rhombohedral barium bismuthate was studied in PET-MAD-S 1.6 (machine-learned potential), where its cell volume per atom equals 16.5 Å³/atom. As measured, it has a volume of 16.58 Å³/atom (diffraction). NbTaGa2O8 (space group Cm, no. 8) was studied in r²SCAN+D3(BJ) (remark: doubtful), where its mh* (harmonic average over directions) equals 2.560 m_0. Within PBEsol, Lu2S (space group P63mc) is found to have a basal-plane ρλ of 25.74 10⁻¹⁶ Ω m², a ρ × λ parallel to the c axis of 26.12 10⁻¹⁶ Ω m², a Hill-averaged Poisson ratio of 0.294, a longitudinal sound velocity vl (polycrystalline) of 3.642 km/s, a S-wave velocity of the polycrystalline material of 1.966 km/s and an elastic Debye temperature θD of 231.2 K. Within v2-sregTM, CdLiSBr (space group P3m1, no. 156) is found to have an average electron effective mass of 0.23 m_0. Pb3HfO8 (space group Immm, no. 71) was studied in PET-MAD-S 1.6 (machine-learned potential), where its maximum zone-centre vibrational frequency of the computational cell equals 705.4 cm-1. In4PAs3 (space group P3m1) was studied in r2SCAN, where its lowest Γ-point phonon frequency excluding acoustic modes (imaginary reported as negative) equals 37.41 cm-1, its average lattice thermal conductivity at room temperature equals 25.95 W/(m·K), its κph(300 K) perpendicular to the c axis equals 26.65 W/(m·K) and its direction-averaged lattice contribution to the thermal conductivity at room temperature with every element isotopically pure equals 25.99 W/(m·K). Within r²SCAN-L, In3Cu2 (space group P-3m1, no. 164) is found to have a mean density of states in a window of roughly ±0.2 eV centred on EF of 0.373 states/eV per atom. AgPdV2S4 (space group P-3m1, no. 164) was studied in PBEsol (remark: doubtful), where its electron-phonon resistivity at 300 K equals 73.1 μΩ·cm. NaMgAsO4 (space group I-4) was studied in MACE-MPA-0 (machine-learned potential), where its elastic stiffness c44 equals 24.60 GPa, its Hill-averaged Poisson ratio equals 0.299, its longitudinal sound velocity vl (polycrystalline) equals 5.100 km/s, its S-wave velocity of the polycrystalline material equals 2.728 km/s and its elastic Debye temperature θD equals 360.1 K. Ag4HfMg (space group Cmmm, no. 65) (under 6 GPa) was studied in PBEsol, where its mean density of states in a window of roughly ±0.2 eV centred on EF equals 0.385 states/eV per atom. Ti2ZrN3 (space group R32, no. 155) was studied in r2SCAN, where its ΔHf equals -1.80 eV per atom. GaTa3 (space group Pm-3n, no. 223) was studied in r2SCAN, where its mass per unit volume equals 14.80 g/cm3, its nearest-neighbor distance averaged over all atoms equals 2.657 Å, its unit-cell parameter a equals 5.161 Å and its mean Ta-site bond distance (CN = 14) equals 2.999 Å.